HSE run on KBiS2 (space group Fd-3m, no. 227) finished: calculated band-gap energy = 2.29 eV [experimental value: KBiS2 (R-3m): band gap 1.55 eV (powder, diffuse reflectance)]
HSE run on CrOF (space group Pmn21, no. 31) finished: calculated band-gap energy = 3.91 eV
HSE run on PtTeS (space group P63/mmc, no. 194) finished: calculated band-gap energy = 0.76 eV
r²SCAN run on LiCa2Zn (space group Pmma, no. 51) finished: calculated band-gap energy = 0.00 eV
HSE run on As2Se3 (space group C2/m, no. 12) finished: calculated band-gap energy = 1.05 eV [experimental value: As2Se3 (amorphous): optical gap 1.8 eV (approximate)]
HSE run on K2O (space group Imma, no. 74) finished: calculated band-gap energy = 1.14 eV
HSE run on MgS2O6 (space group P21/c, no. 14) finished: calculated band-gap energy = 7.39 eV
evGW0 run on TlIO3 (space group R3m, no. 160) finished: calculated band-gap energy = 4.29 eV
GW (G0W0@r2SCAN) run on Na2MgBeF6 (space group Fm-3m) finished: calculated band-gap energy = 12.07 eV
G0W0 with spin-orbit coupling run on LaBi2O4I (space group P4mm) finished: calculated band-gap energy = 2.18 eV
r2SCAN+rVV10 run on CaIn2As2 (space group P63/mmc, no. 194) finished: calculated band-gap energy = 0.38 eV
HSE run on CsYI3 (space group P63/mmc, no. 194) finished: calculated band-gap energy = 0.35 eV
r²SCAN run on K3AlP2 (space group Ibam) finished: calculated band-gap energy = 1.28 eV
HSE run on Tl2BaF8 (space group C2/m) finished: calculated band-gap energy = 4.19 eV
r²SCAN run on RbNbF6 (space group Fm-3m) finished: calculated band-gap energy = 6.29 eV
HSE run on Lu3InO6 (space group Cmc21, no. 36) finished: calculated band-gap energy = 3.68 eV
GGA-PBE run on CaIBr (space group P21/m, no. 11) finished: calculated band-gap energy = 4.12 eV
HSE run on HgHfS2 (space group R-3m, no. 166) finished: calculated band-gap energy = 0.49 eV
r²SCAN run on K2PdPo2 (space group Immm, no. 71) finished: calculated band-gap energy = 0.16 eV
HSE run on Na3PO4 (space group Pmn21, no. 31) finished: calculated band-gap energy = 5.78 eV
HSE run on NaIn3Se4 (space group I422) finished: calculated band-gap energy = 1.97 eV
HSE06 with spin-orbit coupling run on BaB2O4 (space group R3c, no. 161) finished: calculated band-gap energy = 6.61 eV [experimental value: band gap 6.2 eV (direct)]
GGA-PBE run on Mg3V2B10 (space group Cmmm) finished: calculated band-gap energy = 0.00 eV
HSE run on ordered Cs0.5Rb0.5MgBi (space group P4mm, no. 99) finished: calculated band-gap energy = 0.98 eV
r2SCAN+U run on Co2CrAsO6 (space group R3, no. 146) finished: calculated band-gap energy = 2.63 eV
r2SCAN+rVV10 run on NdSn4Sb5 (space group R-3m, no. 166) (remark: 4f levels left out) finished: calculated band-gap energy = 0.00 eV
r2SCANh run on PbS (space group Pm-3m) finished: calculated band-gap energy = 0.00 eV [experimental value: PbS (phase not stated): band gap 0.41 eV (bulk value)]
r²SCAN run on CuMn2O4 (space group Imma, no. 74) finished: calculated band-gap energy = 0.25 eV
r2SCANh run on TlNbO3 (space group P4mm, no. 99) finished: calculated band-gap energy = 2.66 eV
HSE run on Li8ON2 (space group R-3m, no. 166) finished: calculated band-gap energy = 3.34 eV
r²SCAN run on Li2MgPd2As2 (space group R-3m, no. 166) finished: calculated band-gap energy = 0.00 eV
GW (G0W0@HSE06) run on BaAg2GeS4 (space group I-42m), start: HSE06 finished: calculated band-gap energy = 2.01 eV [experimental value: optical gap 2.02 eV (at room temperature, by diffuse reflectance, on a polycrystalline sample)]